| compound | symmetry | case | theory | remark | result | expt. |
|---|---|---|---|---|---|---|
| MoZrHf | - | (100) slab, thickness ≈ 8 Å, Nb substituted for the outermost Zr | LDA | - | density of states within about 0.2 eV of the Fermi level 1.190 states/eV per atom | - |
| Rh2Ta | P63/mmc | neutral Ta-site vacancy (V_Ta), 36-atom simulation cell, Rh-rich chemical potentials | optPBE-vdW | doubtful: it includes the strain energy of another functional's geometry | formation energy -1.91 eV | - |
| Ti6Ir7Al16 | Fm-3m | Ga substituting for Al (13-fold site), 1 in 16 | r²SCAN | doubtful | density of states within about 0.4 eV of the Fermi level 0.490 states/eV per atom | - |
| delta-Al3Ni2 | P-3m1 | As substituting for Ni, 1 in 18 | HSE06 | - | density of states within about 0.4 eV of the Fermi level 0.180 states/eV per atom | - |
| PbCuF6 | P-1 | Au replacing Cu (Au_Cu), 1-in-4 replacement | r2SCAN+rVV10 | - | largest spin moment on one atom 0.800 μB | - |
| (010)-oriented ZrLi2O3 surface | Cmmm | 9.5-Å-thick slab | HSE06 | - | theoretical band gap 5.36 eV | bulk ZrLi2O3 (C2/c): smallest direct gap 5.5 eV (powder, UV-vis diffuse reflectance) |
| (11-20)-oriented Cd2Mg2Se3Te surface | R3m | 6.5-Å-thick slab | r²SCAN | - | electron affinity 3.51 eV | - |
| post-perovskite IrCaO3 | - | S replacing O (S_O) (4-fold site), 1-in-18 replacement | LDA | doubtful: it includes the strain energy of another functional's geometry | substitution energy 3.86 eV | - |
| MgZnHfO4 | Imma | neutral Zn-on-Mg antisite, 28-atom cell | r²SCAN | - | mean outward shift of the defect site's first shell of neighbours 0.030 Å; largest shift of a host atom 0.063 Å | - |
| (10-10)-oriented Cu2AuY3Mg3 surface | P-62m | 19.2-Å-thick slab | LDA | doubtful: it includes the strain energy of another functional's geometry | surface energy 1.28 J/m² | - |
| IrBa2O4 | I4/mmm | Cs replacing Ba (Cs_Ba), Cs doping level: 10% | r2SCAN+D3(BJ)-ATM | - | density of states within about 0.4 eV of the Fermi level 0.489 states/eV per atom | - |
| Ir5Ta | Cmmm | neutral antisite Ir on the Ta sublattice (Ir_Ta), 36-atom simulation cell, Ta-rich chemical potentials | HSE06 | doubtful: it includes the strain energy of another functional's geometry | formation energy 4.56 eV | - |
| Al3AgMn2 | P4/mmm | - | PET-OMat-S (machine-learned potential) | - | lowest optical phonon at the zone centre (negative if imaginary) 66.39 cm⁻¹ | - |
| AgNCO | P21/m | - | rVV10 | - | theoretical widest gap near the Fermi level 2.814 eV; theoretical gap between filled and empty levels 2.814 eV | - |
| (010)-oriented AlGaAsSb surface | Pmc21 | 21.6-Å-thick slab | HSE06 | - | ionization potential 5.00 eV | - |
| Rb2TlBr3 | Immm | (010) surface, 10.1 Å film | TM | doubtful: it includes the strain energy of another functional's geometry | surface energy 0.13 J/m² | - |